Computed values

When yttrium scandium tantalum oxide (YScTa2O8) (#3) is calculated with PBEsol (remark: doubtful), the hole effective mass (harmonic mean over directions) is 2.872 m₀.

When the (11-20) surface of cadmium mercury sulfide (CdHg4S5) (#160) (d_slab = 8.3 Å) is calculated with PBEsol, the γ_surf is 0.3 J/m^2.

We ran LDA on a 2D sheet of MnPTe3 and found that its N(E) within ~0.4 eV of EF is 0.616 states/eV per atom, its spin polarization ratio near the Fermi energy is 11.92 % and its maximum local spin moment is 3.752 Bohr magnetons.

When Ga on the Si site in orthorhombic zinc silicon nitride (#33) (Ga doping level: 25%) is calculated with HSE03 (remark: doubtful: the k-mesh, or the interpolation on it, may be too coarse), the net spin magnetization integrated over the cell is 0.109 Bohr magnetons and the maximum local spin moment is 0.023 Bohr magnetons.

When Ga on the Cd site (next to 3 S and 1 Se) in Cd3S2Se (#156) (Ga doping level: 8.33%) is calculated with r²SCAN, the lattice constant a is 4.207 Å, the lattice parameter c is 10.31 Å, the mean dopant-site bond length (CN = 4) is 2.419 Å and the relative change in volume per atom is -0.581 %.

We ran PBE on PbSi2C3(100) (#44) (d_slab = 8.2 Å) and found that its mean nearest-neighbour distance is 1.913 Å, its slab thickness between the outermost nuclei is 6.806 Å and its smallest interatomic separation is 1.785 Å.

Experiment gives K2PtF6 (P-3m1) a volume of 14.81 Å³/atom (diffraction). When potassium hexafluoroplatinate(IV) (#164) is calculated with PET-MAD-S 1.6 (machine-learned potential), the mean atomic volume is 15 Å³ per atom.

When MgCd4ZnTe6 (Cm) is calculated with PBE, the lattice constant a is 15.30 Å, the lattice constant b is 4.612 Å and the lattice parameter c is 13.06 Å.

When Hf on the Zr site in zirconium trichloride (#193) (+1.6% equibiaxial strain parallel to (0001), Hf doping level 25%) is calculated with LDA (remark: doubtful), the N(E) within ~0.4 eV of EF is 0.706 states/eV per atom.

In the lab, TiO2 (C2/m) shows a band gap of 3.0 eV (TiO2 (B), n-type). We ran PBEsol on titanium dioxide-B and found that its calculated band gap is 2.8 eV.

When a neutral Ge vacancy in rutile GeO2 (P42/mnm) (24-atom cell, O-rich) is calculated with PBE (remark: doubtful: it includes the strain energy of another functional's geometry), the E_f is 5.9 eV.

We ran PBEsol on the (010) surface of magnesium zinc oxide (MgZn3O4) (#8) (d_slab = 6.5 Å) and found that its IP is 5.9 eV.

We ran PBE on the (11-20) surface of tantalum niobium carbide (TaNbC2) (#166) (d_slab = 6.3 Å) and found that its mean nearest-neighbour distance is 2.129 Å, its slab thickness between the outermost nuclei is 4.738 Å and its smallest interatomic separation is 2.073 Å.

In the lab, unstrained NiTe (NiAs type, P63/mmc) shows a = 3.965, c = 5.358 Å (298 K). We ran PBEsol on NiAs-type nickel(II) telluride (at a (0001) biaxial strain of +0.5%) and found that its lattice constant a is 3.993 Å and its lattice parameter c is 5.150 Å.

When barium rhodium silver arsenide (BaRhAgAs2) (#119) is calculated with PBEsol, the N(E) within ~0.2 eV of EF is 0.769 states/eV per atom.

When a neutral vacancy on the Co sublattice in zirconium titanium cobalt silicide (ZrTiCoSi2) (#119) (25-atom cell, chemical potentials of the pure elements) is calculated with PBEsol, the E_f is 1.8 eV.